La2Rh3Ag in R-3m was studied in PBEsol, where its formation energy equals -0.52 eV per atom.
tetragonal Ru₄CoPtAl₆ in #123 was studied in r2SCAN, where its formation energy equals -0.78 eV per atom.
orthorhombic TaAu₅ in #65 was studied in PBEsol, where its elastic-constant Debye temperature T_D equals 178.6 K.
Within PBEsol, cubic ordered CuI₀.₇₅Cl₀.₂₅ in #215 (-1.5% biaxial strain in the (001) plane) is found to have a hole effective mass (harmonic mean over directions) of 0.437 m_0, a strain energy E_s of 1.676 meV/atom and a mean biaxial stress (tension positive) of -0.674 GPa.
Within PBEsol+DMFT, MoMnFeGa in P-43m is found to have a maximum PM-phase persistent d-shell moment of 0.308 Bohr magnetons and a largest instantaneous d-shell magnetic moment of 1.943 Bohr magnetons.
rhombohedral Sc₄IrCu₂Zn in #166 was studied in r2SCAN+SOC, where its mean density of states in a window of roughly ±0.2 eV centred on E_F equals 0.628 states/eV per atom.
orthorhombic NbPd₂ in #71 was studied in WC, where its mean density of states in a window of roughly ±0.2 eV centred on E_F equals 0.610 states/eV per atom and its mean carrier speed at the Fermi energy equals 5.582 10⁵ m/s.
trigonal NbGe₂O₆ in #162 was studied in PBEsol+DMFT, where its maximum PM-phase persistent d-shell moment equals 0.721 Bohr magnetons, its largest instantaneous d-shell magnetic moment equals 1.483 Bohr magnetons and its quasiparticle mass enhancement factor m*/m_b equals 2.549.
hexagonal CaPdSb in #194 (on the lattice of SrPdSb) was studied in r2SCAN, where its mean NN distance equals 2.909 Å and its mean distance between the calcium site and the 12 closest atoms equals 3.488 Å.
Within HSE06+D3(BJ), orpiment (As2S3) in P21/c (+2% biaxial strain in the (010) plane, other dimensions held) is found to have a calculated band-gap energy of 2.85 eV. Experimentally, unstrained As2S3 (monoclinic alpha (orpiment), P21/c) has a band gap of 2.7 eV (optical absorption).
trigonal LiCu₂F₆ in #150 was studied in PBEsol+D3(BJ), where its mean density of states in a window of roughly ±0.2 eV centred on E_F equals 0.557 states/eV per atom and its maximum local spin moment equals 0.000 Bohr magnetons.
Within PBEsol, monoclinic La₄CuO₇ in #12 is found to have a volume per atom of 14.8 Å³ per atom.